When CrNaCl3 in Pnma, #62 is calculated with r2SCAN+rVV10, the density is 2.86 g/cm³, the energy above competing phases is 13 meV/atom and the cohesive energy is 3.48 eV/atom.
When Na2C6O in P-3m1, #164 is calculated with r2SCAN+rVV10, the computed band gap is 0.00 eV.
We ran r2SCAN+U on NbCoCl6 in R3, #146 and found that its volume is 25.5 Å³/atom.
We ran r2SCAN+rVV10 on dipotassium hexabromoplatinate in R-3, #148 and found that its volume is 29.6 Å³/atom. As measured, K2PtBr6 (Fm-3m) has a volume of 30.80 Å³/atom (diffraction).
When V4IrGaC2 in P-6m2 is calculated with r²SCAN, the density is 8.81 g/cm³, the energy above competing phases is 1 meV/atom, the cohesive energy is 6.10 eV/atom and the states at Fermi level is 0.51 per eV per atom.
We ran HSE on MgLuRbF6 in F-43m, #216 and found that its computed band gap is 9.39 eV.
We ran r²SCAN on LiMgBO3 in P-6 and found that its net moment is 0.00 μB/atom.
When CrCs2O3 in Cmcm, #63 is calculated with r2SCAN+U, the volume is 22.4 Å³/atom.
We ran r2SCAN+rVV10 on zinc dihydroxide in Pna2_1, #33 and found that its density is 3.94 g/cm³ and its cohesive energy is 3.69 eV/atom. Measurements on Zn(OH)2 (ε, P212121) find a density of 3.05 g/cm³.
We ran GGA-PBE on AuO(IO3) in Cc and found that its energy of formation is -0.11 eV/atom.
When K2PbNi2C4N4 in Fmm2, #42 (gap: HSE06, wavelength: 589, thickness: 500) is calculated with an independent-particle absorption spectrum (r2SCAN, shifted to HSE06's gap), the computed height of the onset of absorption above the band gap is 0.24 eV, the spread of the onset of absorption between polarisations is 1.78 eV, the absorption coefficient at 589 nm is 35.71 per μm, the limiting solar efficiency of a film 500 nm thick is 19.2 % and the birefringence at 589 nm is 0.817.
We ran r²SCAN on RuTaGe in Pnma, #62 and found that its volume is 15.3 Å³/atom.
When Cu2ZnSnS4 in I-42m is calculated with r²SCAN, the density is 4.60 g/cm³, the energy above competing phases is 5 meV/atom and the cohesive energy is 3.61 eV/atom. In experiments on it, the density is 4.54 g/cm³ (kesterite, powder, measured density, not X-ray, direct density measurement).
When indium selenochloride in P3m1, #156 is calculated with r2SCAN+rVV10, the energy of formation is -1.00 eV/atom.
When CaLiAs in Pnma, #62 is calculated with an optimally tuned hybrid (PBE-based, with a spin-orbit correction), the computed excess of the least direct gap over the band gap, by the optimally tuned hybrid is 0.00 eV.
When trinickel tetrasulfide in Fd-3m, #227 is calculated with r²SCAN, the energy of formation is -0.48 eV/atom. Measurements on it find a formation enthalpy of -301.11 kJ/mol, or -0.44583 eV/atom (298 K).
We ran r²SCAN on La2Re2Ga2C in C2/m and found that its volume is 19.5 Å³/atom.
When V3Ba2Rb2F12 in R-3, #148 is calculated with r2SCAN+rVV10, the volume is 15.2 Å³/atom.
When In3Zr in Pm-3m, #221 is calculated with r²SCAN, the density is 8.07 g/cm³, the cohesive energy is 3.50 eV/atom and the states at Fermi level is 0.49 per eV per atom.
We ran GGA-PBE on Mn6LiGe4Si2 in P6/mmm, #191 and found that its energy of formation is -0.21 eV/atom.
When antimony sulfide bromide in Pnma, #62 is calculated with optB86b-vdW, the net moment is 0.00 μB/atom.
When MnKO2 in Cm, #8 is calculated with r2SCAN+U+rVV10, the energy of formation is -1.93 eV/atom.
We ran GGA-PBE on GaNb6Zr3 in P4/mmm, #123 and found that its bulk modulus is 131 GPa.
When ilmenite-type VCuO3 in R-3, #148 is calculated with DD-r2SCANH with spin-orbit coupling, the excess of the least direct gap over the band gap by DD-r2SCANH is 0.04 eV.